At the r²SCAN level, Ac2HgIn (Pmma) shows a volume of 33.9 Å³/atom.
According to r²SCAN+U, Lu16Cu15MnO48 (P1) has a volume of 10.8 Å³/atom.
According to r²SCAN+rVV10, HfZr3S6 (C2/m) has a volume of 20.0 Å³/atom.
At the r²SCAN+rVV10 level, K3Ca2F7 (I4/mmm) shows a volume of 17.6 Å³/atom.
At the r²SCAN level, Mg6CdZnO8 (P4/mmm) shows a volume of 10.0 Å³/atom.
At the r²SCAN level, magnesium dodecaboride (Fm-3m) shows a volume of 7.9 Å³/atom.
According to r²SCAN+rVV10, Cu3TaTe4 (P-43m) has a volume of 25.7 Å³/atom.
At the r²SCAN level, Zr2CuSb3 (P-4m2) shows a volume of 22.2 Å³/atom. When it is measured, the volume is 22.51 Å³/atom (diffraction).
At the r²SCAN level, Fe3Ni (P4/mmm) shows a volume of 11.6 Å³/atom.
According to r²SCAN+U, Hf2TiO6 (C2/m) has a volume of 10.9 Å³/atom.
At the r²SCAN level, MgHgSi2P4 (I-4) shows a volume of 20.9 Å³/atom.
At the r²SCAN level, Ba3VO6 (Cmc21) shows a volume of 19.8 Å³/atom.
At the r²SCAN level, CsCl-type SrCd (without spin polarization) shows a volume of 33.0 Å³/atom. In experiments on SrCd (Pm-3m), the volume is 32.07 Å³/atom (diffraction).
According to r²SCAN, Be2Si2As3P (C2) has a volume of 18.3 Å³/atom.
At the r²SCAN level, Ba2ScPaO6 (Fm-3m) shows a volume of 15.7 Å³/atom.
According to r²SCAN, Ra2Sb2O7 (P-1) has a volume of 19.0 Å³/atom.